Computed values

WMo3S5Se3 (Cm) | PBE+D3(BJ) | cell volume per atom: 18.2 Å3/atom
In3AlB2N6 (Cm) | PET-MAD-S 1.6 (machine-learned potential) (remark: without LO-TO splitting) | highest-frequency Γ mode without LO–TO splitting: 1033 cm-1
γ-germanium telluride, ε<sub>biax</sub> = +2% in the (001) plane, all other strains zero | r2SCAN+rVV10 | average nearest-neighbour interatomic distance: 2.813 Å | minimum first-shell distance around Te: 2.813 Å | longest Te–neighbour distance in the first coordination sphere: 3.330 Å
BiSbSeTe2 (C2/m), -0.8% biaxial strain in the (100) plane | rev-vdW-DF2 | cell volume per atom: 31.6 Å3/atom
monoclinic lithium zirconate (C2/c) | RPBE | electron effective mass m*: 0.79 m_0
Hf2GeSiO8 (I-4m2), on the lattice of Hf2SnSiO8 | DFT-PBEsol | average nearest-neighbour interatomic distance: 1.792 Å | mean distance between the germanium site and the 4 closest atoms: 1.775 Å
Ga<sub>7</sub>InSSe<sub>7</sub> (P3m1) | rSCAN (remark: doubtful: it includes the strain energy of another functional's geometry) | heat of formation: -0.69 eV atom⁻¹
Cd<sub>2</sub>HgS<sub>4</sub>Zn (P3m1) | r2SCAN+rVV10 (remark: doubtful: it includes the strain energy of another functional's geometry) | heat of formation: -0.69 eV atom⁻¹
C<sub>2</sub>MoSi (P3m1) | DFT (LDA) | average DOS within approximately ±0.4 eV of the Fermi level: 0.423 states/eV per atom
LiNbO3-type manganese metastannate | DFT-PBEsol | heat of formation: -1.57 eV atom⁻¹
Ag4FCl3 (P4/mmm), -0.5% biaxial strain in the (110) plane | GFN1-xTB (tight binding) | cell volume per atom: 20.1 Å3/atom
NaNbO3 (R3m), +2.4% biaxial strain in the (11-20) plane | PET-OMat-S (machine-learned potential) | cell volume per atom: 13.5 Å3/atom; vs observed: unstrained NaNbO3 (Pbcm): volume = 11.88 Å³/atom (diffraction)
rock salt rubidium iodide | PET-OMAD-S (machine-learned potential) | cell volume per atom: 48.5 Å3/atom; vs observed: volume = 49.21 Å³/atom (diffraction)
HfN<sub>2</sub>Nb (P4/mmm) | AM05 | calculated E<sub>g</sub>: 0.00 eV
W3MoS2Te6 (Pm) | r2SCAN+D3(BJ) | cell volume per atom: 24.3 Å3/atom
Ba2ZrTiO6 (P4/mmm), at 8 GPa | DFT (LDA) | calculated lowest direct bandgap: 1.978 eV